First-principles data

* rhombohedral VTiO3 (R3c): DFT (r2SCAN) (remark: not the ground state) maximum site-projected spin moment 2.295 Bohr magnetons
* ZrMo2O8, Nb substituting for Mo in a sheet, 16.7% Nb: DFT (PBEsol) (remark: doubtful: the cells may differ in a second way, such as a distortion that only some of them made, so their differences needn't come from the stated change) maximum site-projected spin moment 0.335 Bohr magnetons
* MnPS3 (C2/m): DFT (LDA) (remark: not the ground state) maximum site-projected spin moment 4.159 Bohr magnetons; vs lab value: ordered moment = 4.43 μB (monoclinic layered, antiferromagnetic, for Mn, neutron powder diffraction)
* Na2CoFeF6 (C2/m), (110) surface, 8.9 Å film: DFT (r2SCAN) maximum site-projected spin moment 3.452 Bohr magnetons